Calculated properties

Task: estimate the r2SCAN+rVV10 result for the potassium chromium oxide K2CrO2 in P-3m1.
Answer: magnetization M 0.60 μB per atom

Task: estimate the PBEsol+SOC result for NiPt intermetallic in Pm-3m (at the lattice parameters of NiAl).
Answer: magnetization M 0.00 μB per atom
Measurements on unstrained NiPt (disordered, Fm-3m) find a saturation moment per atom of 0.25 μB (disordered, vibrating sample magnetometer).

Task: estimate the rSCAN result for the zirconium manganese oxide Zr3MnO in Pm-3m.
Answer: magnetization M 0.56 μB per atom

Q: What does BLYP give for MnK2Cl4Br2 in I4/mmm?
A: The magnetization M is 0.33 μB per atom.

Task: estimate the rVV10 result for SmYO2Br2 in Imma (+1% biaxial strain in the (001) plane).
Answer: magnetization M 0.83 μB per atom

Q: What does r2SCAN+rVV10 give for CaMnSe2O8 in C2/m?
A: The magnetization M is 0.42 μB per atom.

Q: What does optPBE-vdW give for CrMn2Ni in P4/mmm (+0.75% uniaxial strain along [100]) (remark: doubtful)?
A: The magnetization M is 1.09 μB per atom.

Task: estimate the optB86b-vdW result for FeCaSrBaO5 in Imm2 (8 GPa) (remark: doubtful).
Answer: magnetization M 0.25 μB per atom

Q: What does HSE12 give for 1T-chromium disulfide?
A: The magnetization M is 0.71 μB per atom.

Q: What does r2SCAN give for anhydrous copper nitroprusside (CuFeC5N6O) (biaxially strained by +1.2% in the (001) plane)?
A: The magnetization M is 0.07 μB per atom.

Task: estimate the PBEsol result for CrC in Fm-3m.
Answer: magnetization M 0.35 μB per atom

Task: estimate the HSE06 result for L12-ordered Pt3Co.
Answer: magnetization M 0.86 μB per atom
As measured, Pt3Co (Pm-3m) has a saturation moment per atom of 0.61 μB.

Q: What does r2SCAN give for Mn3FeCo2Ni2 intermetallic in C222 (remark: doubtful: it relaxed to a cell whose proportions differ from the given one's by over 8%)?
A: The magnetization M is 2.31 μB per atom.

Q: What does LDA+SOC give for MnAu in P4/mmm?
A: The magnetization M is 0.00 μB per atom.

Q: What does r2SCAN+rVV10 give for the strontium manganese tungsten oxide Sr2MnWO6 in I4/m (remark: not the ground state)?
A: The magnetization M is 0.50 μB per atom.

Q: What does LDA give for CoNiZnSi in F-43m (remark: doubtful)?
A: The magnetization M is 0.00 μB per atom.